Simulation summary

Calculations on KO3Br [R3m] with PBEsol yield an average volume per atom of 17 Å^3/atom. In experiments on it, the volume is 16.95 Å³/atom (diffraction).

Calculations on Bi2Te3 [R-3m] (+2% biaxial strain in the (0001) plane, other dimensions held) with RPBE+D3 yield a computed E_gap of 0.3 eV. In experiments on unstrained Bi2Te3 (R-3m), the band gap is 0.15 eV (0 K).

With LAK, we obtain for AsGeKO [R3m, rhombohedral] (remark: doubtful: it includes the strain energy of another functional's geometry) an E_form of -0.5 eV atom⁻¹.

With BLYP, we obtain for C2W3Zr [P63/mmc, hexagonal] a D(E) averaged from about 0.4 eV below to about 0.4 eV above EF of 0.708 states/eV per atom.

Calculations on a 2D sheet of ordered In0.5Ga0.5Se with HSEsol (remark: doubtful) yield an EA of 4.1 eV.

Calculations on CsCu3S2 [P-3m1, trigonal] (under uniaxial strain of -1.5% in the [1-100] direction) with WC (remark: doubtful) yield an electron band mass of 0.47 m₀.

With PBEsol, we obtain for C3TaWZr [P-3m1, trigonal] (under uniaxial strain of -2.4% in the [1-100] direction) a computed E_gap of 0.0 eV.

Calculations on ordered Sn0.5Ge0.5As [I-42d, tetragonal] with PBEsol yield an E_form of 0.1 eV atom⁻¹.